Simulation summary

Crystal & Space group & Case & Theory & Remark & Result & expt. \\
\hline
PdNiSi2 & Pmn21 & (100) surface, 5.1 Å film & PBEsol & - & DOS near EF (about ±0.2 eV) 0.387 states/eV per atom & - \\
LiAg3Pd2H4 & Amm2 & (010) face, 9.2 Å thick layer & PBEsol & - & work function φ 4.52 eV & - \\
IrNiGeSi & Pmc21 & (010) surface, 5.9 Å film & r²SCAN & doubtful: it includes the strain energy of another functional's geometry & specific surface energy 2.62 J/m2 & - \\
CsNC & Amm2 & - & r²SCAN & - & atomic volume 25.6 Å³ per atom & - \\
Si4Ge3C & P-43m & - & PBE & - & DOS near EF (about ±0.4 eV) 0.101 states/eV per atom; mixing enthalpy with respect to F-43m SiGe and F-43m SiC 268.6 meV per atom & - \\
GaAlAs2 & Cm & (010) face, 4.0 Å thick layer & LDA & - & E_vac − E_CBM 3.81 eV & - \\
WMoSi4 & Cmmm & neutral vacant molybdenum site (Va_{Mo}), supercell of 36 atoms & PBEsol & - & average outward movement of the atoms coordinating the defect site -0.042 Å; displacement d_max of the most displaced host atom 0.075 Å & - \\
SnPtS2Se2 & P2/m & two-dimensional (2D) nanosheet, 2-layer slab & PET-OMat-S+D3(BJ) (machine-learned potential) & - & cleavage energy Ecl 0.45 J/m2 & - \\
ReAg2Cl6 & R-3 & two-dimensional (2D) nanosheet, 1-layer & HSE06@PBE & - & magnetic moment 0.33 μB per atom & - \\
LaPtInSi2 & Pmm2 & Ge substituting for Si (site 3 of 4), 25% Ge & revPBE & - & DOS near EF (about ±0.4 eV) 0.369 states/eV per atom & - \\
YAlO3 & R32 & - & PBEsol & - & atomic volume 11.3 Å³ per atom & YAlO3 (P63/mmc): volume = 12.34 Å³/atom (diffraction) \\
ZnSnS3 & R3c & neutral antisite zinc on the tin sublattice (Zn_{Sn}), supercell of 30 atoms & PBEsol+D3(BJ) & doubtful: the moment doesn't fit the electron count, so bands are partly filled on this k-mesh & total spin moment ms of the cell 1.457 Bohr magnetons; maximum local spin moment 0.108 Bohr magnetons & - \\